Computed values

| crystal | symmetry | system | lab value | functional | remark | net spin moment [Bohr magnetons per atom] |
|---|---|---|---|---|---|---|
| PdNi₃ intermetallic | C2/m | uniaxial [001] strain of +1.6% | unstrained Ni0.75Pd0.25 (alloy, Fm-3m): saturation moment per atom 0.59 μB | revPBE | - | 0.60 |
| Fe₂PtPd intermetallic | P4/mmm | -3% (100) biaxial strain | - | PBE | - | 1.61 |
| titanium vanadium niobium oxide TiV₂NbO₈ | Cmm2 | +3.38% shear deformation between [001] and [100] | - | PBEsol | - | 0.25 |
| MnFeAl₂Sn₂ intermetallic | P-4m2 | -3.6% (001) biaxial strain | - | PBEsol | - | 0.43 |
| cubic perovskite BaRuO3 | Pm-3m | at 6 GPa | BaRuO3 (3C cubic perovskite, Pm-3m) at ambient pressure: saturation moment per atom 0.16 μB | HSEsol | - | 0.40 |
| L12 MnPt3 | Pm-3m | - | saturation moment per atom 1.03 μB (Cu3Au type, 77 K) | PBEsol | - | 1.05 |
| calcium titanium ruthenium oxide Ca₂TiRuO₆ | Pmm2 | - | - | PBE | doubtful | 0.07 |
| ZrMn | Cmmm | on the lattice of NbMn | - | PBE | - | 0.00 |
| copper chromium oxide CuCrO₃ | Cc | - | - | r2SCAN | - | 0.60 |
| NiO | Fm-3m | -1.6% biaxial strain in the (110) plane | - | PBEsol | not the ground state | 0.77 |
| CoPd | P4/mmm | -1% biaxial strain in the (001) plane | unstrained CoPd (phase not stated): saturation moment per atom 1.16 μB | vdW-DF | - | 1.07 |
| ordered VS₁.₅Se₀.₅ | P-6m2 | +3% (0001) biaxial strain | - | r2SCAN+rVV10 | - | 0.32 |